DFT (r2SCAN) predicts that W3Al8 in C2/m (no spin) has a volume of 15.2 Å³ per atom. r²SCAN+rVV10 predicts that Ba₃(BO₃)As in P6₃/mmc, hexagonal has a volume of 22.7 Å³ per atom. As measured, it has a volume of 22.50 Å³/atom (diffraction). DFT (r2SCAN) gives Mn₆Zn₂CN in P4/mmm, tetragonal a volume of 12.5 Å³ per atom. DFT (r2SCAN) predicts that MgHfB₄ in Immm, orthorhombic has a volume of 9.8 Å³ per atom. DFT (r2SCAN) gives Ti₂S in Pnnm, orthorhombic a volume of 14.6 Å³ per atom. Measurements on it find a volume of 14.72 Å³/atom (diffraction). r²SCAN+rVV10 gives Bi₅Se₈ in F-43m, cubic a volume of 33.0 Å³ per atom. r²SCAN+rVV10 gives Hg₂TeO₅ in Pna2₁, orthorhombic a volume of 13.4 Å³ per atom. Experimentally, it has a volume of 13.42 Å³/atom (diffraction). DFT (PBEsol) gives Y₂HfN₂ in R-3m, rhombohedral a volume of 16.2 Å³ per atom. DFT (r2SCAN) gives PTeO₅ in Pnma, orthorhombic a volume of 13.0 Å³ per atom. DFT (r2SCAN) gives CaLaCoNbO₆ in Pc, monoclinic a volume of 12.3 Å³ per atom. r²SCAN+rVV10 gives MgSnP2 in I-42d a volume of 24.8 Å³ per atom. DFT (r2SCAN) predicts that Y₃Pd₂In₃ in P-62m, hexagonal has a volume of 23.4 Å³ per atom.